| Compound | Space group | Case | Functional | Remark | Result | experimental value |
|---|---|---|---|---|---|---|
| rhombohedral GaAlO₃ (0001) | #148 | 4.5 Å film | GGA-PBE | - | electron affinity 3.23 eV | - |
| rhombohedral ordered Mg₀.₅Zn₀.₅Se (112̄0) | #160 | 8.1 Å film | r²SCAN | - | electron affinity 3.25 eV | - |
| beta-Mn₂V₂O₇ | #12 | vanadium-site Ti, 25% Ti | r²SCAN | - | net spin moment of the cell 19 μB; largest spin moment on one atom 4.421 μB | - |
| Hf3N4 | Fd-3m | neutral H interstitial, 28-atom cell | GGA-PBEsol | - | largest shift of a host atom 0.200 Å | - |
| orthorhombic Re₂MoO₉ | #65 | neutral Mo-on-Re antisite, 24-atom cell | GGA-PBE | - | density of states within about 0.4 eV of the Fermi level 0.216 states/eV per atom | - |
| LiNbO₃ | - | slab model of the (101̄1) surface, about 9 Å thick | optB88-vdW | - | ionization energy 7.37 eV | - |
| hexagonal CuO (101̄0) | #186 | 10.8 Å film | MACE-MPA-0 (machine-learned potential) | - | surface energy 0.49 J/m2 | - |
| tetragonal Ca₂Cu₆P₅ | #139 | P-site Te (site 1 of 3), 20% Te | r²SCAN | - | density of states within about 0.4 eV of the Fermi level 0.290 states/eV per atom | - |
| rhombohedral Ba₂OS | #166 | - | PET-OMat-S+D3(BJ) (machine-learned potential) | - | volume 26.5 Å³/atom | - |
| rhombohedral IrCo₃Si₄ | #146 | neutral Si-on-Ir antisite, 32-atom cell, from the pure elements | GGA-PBE | - | defect formation energy 3.51 eV | - |
| Na3HF2 | C2/m | - | PW91 | - | computed smallest direct gap 4.300 eV | - |
| WC-type NbN | - | neutral interstitial O, 36-atom cell | AM05 | - | density of states within about 0.4 eV of the Fermi level 0.108 states/eV per atom | - |
| Li2TaNbO6 | R3 | - | r²SCAN | - | computed widest gap near the Fermi level 4.012 eV; computed gap between filled and empty levels 4.012 eV | - |
| Si-II | - | Ga on a lattice site, 1 in 32 | GGA-PBEsol | doubtful | mean distance from the doped site to its 6 nearest neighbours 2.624 Å | - |
| trigonal Ga₂NP | #156 | neutral N-site vacancy (site 1 of 3), 36-atom cell, from the pure elements | PBE+D3 | doubtful: it includes the strain energy of another functional's geometry | defect formation energy 2.79 eV | - |
| hexagonal WSSe | #187 | neutral S-on-W antisite (next to 6 S), 24-atom cell, from the pure elements | r²SCAN | doubtful: it includes the strain energy of another functional's geometry | defect formation energy 5.84 eV | - |
| Ni3Sn | Pmmn | (100) surface, 10.5 Å film | GGA-PBEsol | - | mean distance to the nearest neighbour 2.521 Å; distance between the film's outermost nuclei 8.718 Å; shortest distance between two atoms 2.483 Å | - |
| A15 Ti₃Hg | #223 | - | GGA-PBE | - | density of states within about 0.4 eV of the Fermi level 1.111 states/eV per atom | - |
| PtPdSi2 | Pmc21 | (010) surface, 17.8 Å film | DFT-LDA | - | work function 5.03 eV | - |
| thortveitite-type Mn₂P₂O₇ | #12 | - | PBE+U | - | net moment 0.91 μB/atom | - |
| β-Ga₂Se₃ (010) | #9 | 11.7 Å film | GGA-PBEsol | - | ionization energy 5.40 eV | - |
| hexagonal CoCu (112̄0) | #187 | 3.7 Å film | WC | doubtful: it includes the strain energy of another functional's geometry | surface energy 2.62 J/m2 | - |
| hexagonal LiIO₃ | #173 | neutral I-site vacancy, 30-atom cell | r²SCAN | - | net spin moment of the cell 1 μB; largest spin moment on one atom 0.372 μB | - |
| D03-ordered Fe₃Al | - | Fe-site Ni (next to 8 Fe), 1 in 24 | GGA-PBE | - | lattice constant a 5.736 Å; mean distance from the doped site to its 8 nearest neighbours 2.480 Å; change in volume per atom -0.121 % | - |
| tetragonal TiCoNiSi₂ (100) | #119 | 5.4 Å film | GGA-PBE | doubtful: it includes the strain energy of another functional's geometry | surface energy 2.26 J/m2 | - |
| rhombohedral MgSnCTe (112̄0) | #160 | 3.9 Å film | PET-OMat-S (machine-learned potential) | - | surface energy 0.30 J/m2 | - |
| tetragonal YSc₂InN₄ | #119 | neutral Y-on-Sc antisite (site 2 of 2), under +2.25% of biaxial strain in the (001) plane, 32-atom cell, from the pure elements | MACE-MPA-0 (machine-learned potential) | - | defect formation energy 0.45 eV | - |
| orthorhombic ordered Hf₀.₅Zr₀.₅O₂ (100) | #59 | 7.1 Å film | GGA-PBEsol | - | surface energy 1.15 J/m2 | - |
| Ga2Al2AsP3 | Pm | - | r2SCAN+D3(BJ) | doubtful: it includes the strain energy of another functional's geometry | energy of mixing from GaAlAs2 and GaAlP2 in the Pmc21 structure 3.976 meV/atom | - |
| rhombohedral LiGaAsI (112̄0) | #160 | 8.3 Å film | r²SCAN | - | ionization energy 5.30 eV | - |
| tetragonal LaNi₂B₂C | #139 | - | GGA-PBEsol | - | energy of formation -0.47 eV/atom | - |
| monoclinic ordered Hf₀.₅Ti₀.₅O₂ | #13 | - | r²SCAN | doubtful: it includes the strain energy of another functional's geometry | energy of formation -3.62 eV/atom | HfTiO4 (orthorhombic alpha-PbO2 type, disordered, Pbcn): formation enthalpy = -2034 kJ/mol (powder, 298 K, oxide-melt solution calorimetry with tabulated oxide enthalpies) |